BiHfCl, two-dimensional crystal, +2% in-plane biaxial strain by PET-OMat-S (machine-learned potential) => lowest zone-centre optic mode frequency (negative when imaginary) 33.13 1/cm
TiWC in No. 33, +0.75% biaxial strain parallel to (001) by PBE => maximum distance from W to its first-shell neighbors 2.135 Å, strain perpendicular to the (001) plane -0.554 %
ordered Hf₀.₅Ti₀.₅O₂ in No. 59, external pressure of 10 GPa by PBE => effective mass of electrons 0.95 m_e
Zr₂Ca₃S₄Te₃ in No. 107 by MACE-MPA-0 (machine-learned potential) => V/N 29.6 Å^3/atom
AlGa₂In₃N₆ in No. 156 by PBEsol => heat of formation -0.35 eV/atom
Zr₂CaBaO₆ in No. 25 by MACE-MPA-0 (machine-learned potential) (remark: without LO-TO splitting) => highest optical phonon frequency at Γ 731 1/cm
Mo₂Zr₃N₅ in No. 166 by r2SCAN => electronic density of states near the Fermi level (within about 0.2 eV) 0.470 states/eV per atom
ordered Mg₀.₅Cd₀.₅Se in No. 156, lattice parameters set to MgCdS₂ values by r2SCAN0 => calculated VBM–CBM gap 3.83 eV
metallic lead (Pb) in No. 229 by PET-OMAD-S (machine-learned potential) (remark: doubtful: the cell is unstable against strain in DFT) => c11 25.62 GPa, c12 46.44 GPa, c44 18.93 GPa
bixbyite lanthana by PBEsol (remark: doubtful: it includes the strain energy of another functional's geometry) => heat of formation -3.45 eV/atom [lab value: La2O3 (A-type, P-3m1): formation enthalpy -1793.7 kJ/mol (298 K)]
TiHf₄CN₄ in No. 160, +1.5% [112̄0] uniaxial strain, lateral dimensions fixed by PBE => electronic density of states near the Fermi level (within about 0.2 eV) 0.307 states/eV per atom, E(ε) − E(0) 3.461 meV per atom, longitudinal stress in uniaxial tension (+) or compression (−) 6.578 GPa
ordered PbTe₀.₇₅Se₀.₂₅ in No. 221, under uniaxial strain of +2% in the [110] direction by PBEsol => E(ε) − E(0) 1.719 meV per atom, longitudinal stress in uniaxial tension (+) or compression (−) 0.938 GPa
NbMoS2Se2 in P-6m2, +1.5% biaxial strain in the (0001) plane by GFN1-xTB (tight binding) => electronic density of states near the Fermi level (within about 0.2 eV) 0.864 states/eV per atom, E(ε) − E(0) 3.875 meV per atom, average of the two in-plane principal stresses (tension taken as positive) 2.183 GPa
RuNi₇ in No. 225 by PBEsol => crystal density 9.822 g/cm³, mean nearest-neighbor separation 2.483 Å, a-axis lattice constant 7.022 Å, avg. NN distance at the Ru site (12 neighbors) 2.483 Å
VLuO₃ in No. 221 by WC => calculated VBM–CBM gap 0.00 eV
ZB indium(III) phosphide by optB88-vdW => V/N 26.7 Å^3/atom [lab value: volume 25.03 Å³/atom (diffraction)]
GaAl₃Sb₂As₂ in No. 35, +3.6% biaxial strain parallel to (001) by PBEsol (remark: doubtful: the gap is so narrow that the bands may be inverted) => effective mass of electrons 0.12 m_e
MoWSSe₃ in No. 156, under uniaxial strain of -1.6% in the [112̄0] direction by PBE+D3(BJ) => calculated min. direct gap 1.355 eV
L12 InAg₃ by PBE => V/N 19.0 Å^3/atom [lab value: volume 17.79 Å³/atom (diffraction)]
zinc telluride (ZnTe) in No. 186, +1% biaxial strain parallel to (0001) by PBEsol => strain perpendicular to the (0001) plane -0.663 %
ScBi₂SbSe₂Te₄, two-dimensional crystal by HSE06 (remark: doubtful) => VBM depth below vacuum 5.79 eV
SnVSe₄ in No. 156 by PBE+D3(BJ) => crystal density 5.953 g/cm³, mean nearest-neighbor separation 2.610 Å, a-axis lattice constant 3.643 Å, lattice constant c 11.79 Å, avg. NN distance at the Se site (3 neighbors) 2.611 Å
ordered Hg₀.₅Zn₀.₅S in No. 160, -2.4% biaxial strain parallel to (112̄0) by CHGNet 0.3.0 (machine-learned potential) => E(ε) − E(0) 4.190 meV per atom, average of the two in-plane principal stresses (tension taken as positive) -1.184 GPa
Sn2HfRuO6 in Fm-3m by PBE => heat of formation -1.67 eV/atom
ZrHf₂La in No. 25 by PET-OMat-S (machine-learned potential) => V/N 25.4 Å^3/atom
BiAgPCl in No. 31, under uniaxial strain of -1.5% in the [100] direction by rev-vdW-DF2 => calculated VBM–CBM gap 0.46 eV
SnSi₁₁ in No. 8 by PBE (remark: doubtful: it includes the strain energy of another functional's geometry) => heat of formation 0.07 eV/atom
ordered Cd₀.₅Hg₀.₅Se in No. 115 by r2SCAN => bulk modulus B0 51 GPa
TiW3 in C2/m, +1% uniaxial strain along [010] by PBEsol => V/N 15.6 Å^3/atom
Al₂InAs₃ in No. 156, under uniaxial strain of +0.8% in the [0001] direction by SevenNet-l3i5 (machine-learned potential) => E(ε) − E(0) 0.455 meV per atom, longitudinal stress in uniaxial tension (+) or compression (−) 0.705 GPa
Mo₄ZrTiN₆ in No. 156 by LDA => electronic density of states near the Fermi level (within about 0.4 eV) 0.410 states/eV per atom
CoPd3SiGe3 in Pm by revTPSS (remark: doubtful: it includes the strain energy of another functional's geometry) => heat of formation -0.49 eV/atom